Q: What does PET-OMat-S (machine-learned potential) give for V₃Te (Pm-3n, cubic)?
A: The G_VRH is 83.08 GPa, the Young's modulus E in the Hill approximation is 211.4 GPa, the elastic tensor component C11 is 263.0 GPa, the elastic tensor component C12 is 100.5 GPa, the elastic tensor component C44 is 84.29 GPa and the Poisson's ratio (Hill) is 0.272.

Task: estimate the SevenNet-l3i5 (machine-learned potential) result for Sc₄Ru₃Ga (R-3m, rhombohedral).
Answer: G_VRH 27.78 GPa, Young's modulus E in the Hill approximation 77.78 GPa, elastic tensor component C11 162.3 GPa, elastic tensor component C12 113.3 GPa, elastic tensor component C13 112.1 GPa and elastic tensor component C33 168.5 GPa

Q: What does DFT-PBEsol give for Be₄FeSi (F-43m, cubic)?
A: The G_VRH is 164.8 GPa, the Young's modulus E in the Hill approximation is 379.9 GPa, the elastic tensor component C11 is 435.3 GPa and the elastic tensor component C12 is 55.85 GPa.

Task: estimate the rVV10 result for ZrSn₂S₅Se (Cm, monoclinic).
Answer: G_VRH 18.11 GPa, Young's modulus E in the Hill approximation 46.20 GPa and Poisson's ratio (Hill) 0.275

Task: estimate the PET-OMat-S (machine-learned potential) result for CdZn₃Se₂Te₂ (R3m, rhombohedral).
Answer: G_VRH 20.22 GPa, Young's modulus E in the Hill approximation 52.66 GPa, elastic tensor component C11 75.80 GPa, elastic tensor component C12 30.63 GPa, elastic tensor component C13 25.41 GPa and elastic tensor component C33 85.46 GPa

Task: estimate the rVV10 result for ZrSnS₂Se₂ (Pmn2₁, orthorhombic).
Answer: G_VRH 15.17 GPa, Young's modulus E in the Hill approximation 39.84 GPa and Poisson's ratio (Hill) 0.313

Q: What does DFT-PBEsol give for KNaMg₂Bi₂ (P4mm, tetragonal)?
A: The G_VRH is 12.30 GPa, the Young's modulus E in the Hill approximation is 31.22 GPa, the elastic tensor component C11 is 53.94 GPa, the elastic tensor component C12 is 7.29 GPa, the elastic tensor component C13 is 13.53 GPa and the elastic tensor component C33 is 30.84 GPa.

Q: What does EAM (force field) give for Fe₃Co₄Pd₃ (P3m1, trigonal)?
A: The G_VRH is 49.50 GPa, the Young's modulus E in the Hill approximation is 134.0 GPa, the elastic tensor component C11 is 232.2 GPa, the elastic tensor component C12 is 142.7 GPa, the elastic tensor component C13 is 97.84 GPa and the elastic tensor component C33 is 238.7 GPa.

Q: What does DFT (r2SCAN) give for PdPt₃Te₈ (R-3, rhombohedral) (remark: doubtful: differences from other cells or methods may come from unequal k-meshes, smearings or other settings)?
A: The G_VRH is 30.29 GPa, the Young's modulus E in the Hill approximation is 81.98 GPa, the elastic tensor component C11 is 131.4 GPa, the elastic tensor component C12 is 76.04 GPa, the elastic tensor component C13 is 71.77 GPa and the elastic tensor component C33 is 136.0 GPa.

Task: estimate the hybrid DFT (HSE06) result for SnGe2SiSe7S (P1).
Answer: G_VRH 12.11 GPa, Young's modulus E in the Hill approximation 29.58 GPa, mixing energy relative to SnGe₂SiSe₈ and SnGe₂SiS₈ in the P2 structure -1.990 meV per atom, Poisson's ratio (Hill) 0.221, longitudinal sound velocity vl (polycrystalline) 2.837 km s⁻¹ and transverse sound velocity vt of the polycrystalline aggregate 1.697 km s⁻¹

Task: estimate the hybrid DFT (HSE06) result for GaBSi₄P₂ (I-4, tetragonal).
Answer: G_VRH 79.88 GPa, Young's modulus E in the Hill approximation 191.1 GPa, mixing energy relative to BSi₂P and GaSi₂P in the I-42d structure 65.94 meV per atom, Poisson's ratio (Hill) 0.196, empirical-model Hv 12.06 GPa and longitudinal sound velocity vl (polycrystalline) 8.343 km s⁻¹

Task: estimate the DFT (r2SCAN) result for AgSi2P3 (Cm).
Answer: G_VRH 45.56 GPa, Young's modulus E in the Hill approximation 117.6 GPa, Poisson's ratio (Hill) 0.291, longitudinal sound velocity vl (polycrystalline) 6.490 km s⁻¹, transverse sound velocity vt of the polycrystalline aggregate 3.524 km s⁻¹ and ΘD (elastic) 435.8 K

Q: What does PET-OMat-S (machine-learned potential) give for PtCo₂Ru₂Al₅ (C2/m, monoclinic)?
A: The G_VRH is 65.61 GPa, the Young's modulus E in the Hill approximation is 172.8 GPa, the maximum zone-centre vibrational frequency of the computational cell is 373.6 cm⁻¹, the Poisson's ratio (Hill) is 0.317, the longitudinal sound velocity vl (polycrystalline) is 5.718 km s⁻¹ and the transverse sound velocity vt of the polycrystalline aggregate is 2.961 km s⁻¹.

Q: What does SevenNet-0 (machine-learned potential) give for Ag₂ZnSiS₂Te₂ (Fmm2, orthorhombic)?
A: The G_VRH is 10.61 GPa, the Young's modulus E in the Hill approximation is 29.48 GPa, the maximum zone-centre vibrational frequency of the computational cell is 400.7 cm⁻¹, the Poisson's ratio (Hill) is 0.389, the longitudinal sound velocity vl (polycrystalline) is 3.391 km s⁻¹ and the transverse sound velocity vt of the polycrystalline aggregate is 1.446 km s⁻¹.

Q: What does MACE-MPA-0 (machine-learned potential) give for Y2O3 (R-3c)?
A: The G_VRH is 59.66 GPa, the Young's modulus E in the Hill approximation is 155.9 GPa, the elastic tensor component C11 is 239.5 GPa, the elastic tensor component C12 is 123.9 GPa, the elastic tensor component C13 is 84.47 GPa and the elastic tensor component C33 is 172.4 GPa.
In the lab, Y2O3 (Ia-3) shows a shear modulus of 66.3 GPa (single crystal, 295 K, Brillouin spectroscopy) and a Young's modulus of 174 GPa (ceramic).

Task: estimate the PET-OMat-S (machine-learned potential) result for In₂Al₅GaSb₂As₆ (Fmm2, orthorhombic).
Answer: G_VRH 31.62 GPa, Young's modulus E in the Hill approximation 79.86 GPa, maximum zone-centre vibrational frequency of the computational cell 349.1 cm⁻¹, mixing energy relative to InAl₃SbAs₃ and InGa₃SbAs₃ in the Pmm2 structure -2.888 meV per atom, Poisson's ratio (Hill) 0.263 and empirical-model Hv 4.774 GPa